DFT results

C4Ta2WZr (space group No. 12) was studied in SevenNet-l3i5 (machine-learned potential), where its V/N equals 11.6 A^3/atom.

cadmium silicon phosphide chalcopyrite was studied in PET-OMat-S (machine-learned potential), where its V/N equals 21.7 A^3/atom.

Within r²SCAN, AuCs2P (space group No. 63) is found to have a V/N of 35.3 A^3/atom.

CoHf2Rh (space group No. 123) was studied in PBEsol, where its V/N equals 15.9 A^3/atom.

Within CHGNet 0.3.0+D3(BJ) (machine-learned potential), wolframite InTaO4 (space group P2/c) (-1% biaxial strain in the (010) plane) is found to have a V/N of 12.2 A^3/atom. As measured, unstrained InTaO4 (P2/c) has a volume of 11.98 Å³/atom (diffraction).

tetrafluorobenzene (space group No. 14) was studied in vdW-DF3-opt2, where its V/N equals 10.8 A^3/atom. Experimentally, it has a volume of 11.81 Å³/atom (173 K, diffraction).

Within HSE06, Cl6CsI (space group No. 148) (biaxial ε∥ = -1.5%, (0001) plane) is found to have a V/N of 33.2 A^3/atom.

AsS2 (space group No. 166) was studied in rVV10, where its V/N equals 21.0 A^3/atom.

Within r²SCAN, CoTa2 (space group No. 140) (biaxial ε∥ = +2%, (110) plane) is found to have a V/N of 15.6 A^3/atom. Experimentally, unstrained CoTa2 (I4/mcm) has a volume of 15.49 Å³/atom (diffraction).

Ba4PdCuZn2 (space group P-6m2) was studied in rVV10, where its V/N equals 37.3 A^3/atom.

Within SCAN, chalcopyrite copper aluminium diselenide (+1% axial strain in the [001] direction) is found to have a V/N of 21.5 A^3/atom. Experimentally, unstrained CuAlSe2 (I-42d) has a volume of 21.54 Å³/atom (diffraction).

Within EAM (force field), MoTa5 (space group No. 65) (external pressure of 4 GPa) is found to have a V/N of 17.2 A^3/atom.

Within rev-vdW-DF2, STa6Te3 (space group No. 38) (external pressure of 2 GPa) is found to have a V/N of 20.9 A^3/atom.

SrCu4Sn (space group F-43m) was studied in r²SCAN, where its V/N equals 16.6 A^3/atom.

PbS3TeZn3 (space group No. 160) was studied in PBEsol, where its V/N equals 23.7 A^3/atom.

Al5As2Ga2Sb5 (space group No. 160) was studied in r²SCAN, where its V/N equals 27.4 A^3/atom.